First-principles data

r2SCAN+rVV10 run on MgZr2Br6 (P-3m1) finished: density = 5.02 g/cm³, energy above competing phases = 22 meV/atom, cohesive energy = 4.08 eV/atom
PBE run on PrIr2O6 (P-31m) (remark: 4f moments left out) finished: net magnetic moment = 0.00 μB per atom
r2SCAN+rVV10 run on V2TlF7 (P-1) finished: density = 5.23 g/cm³, energy above competing phases = 18 meV/atom, cohesive energy = 4.89 eV/atom
evGW0 from r2SCAN run on K3As (P63/mmc) finished: least direct gap by evGW0 = 1.11 eV
r2SCAN run on LiSnN (R3m) finished: volume = 15.4 Å³ per atom
r2SCAN run on GaReSi (P3212) finished: formation energy = -0.21 eV per atom
r2SCAN+rVV10 run on GaPd2Br7 (P-1) finished: formation energy = -0.57 eV per atom
r2SCAN+U run on MnZnF4 (Cmmm) finished: net magnetic moment = 0.00 μB per atom
r2SCAN+D4 run on BiSb2S2 (C2/m) finished: formation energy = -0.25 eV per atom
AFQMC on the volume (with the RPA's size correction and r2SCAN+rVV10's curve) run on ferroelectric NaNO2 finished: volume by AFQMC = 12.91 Å³ per atom [experiment: volume 13.00 Å³/atom (30 K, diffraction)]
r2SCAN run on VTbBa2O6 (Fm-3m) (remark: 4f moments left out) finished: net magnetic moment = 0.00 μB per atom
PBEsol run on Mo2TiC2 (Cmc21) finished: volume = 11.3 Å³ per atom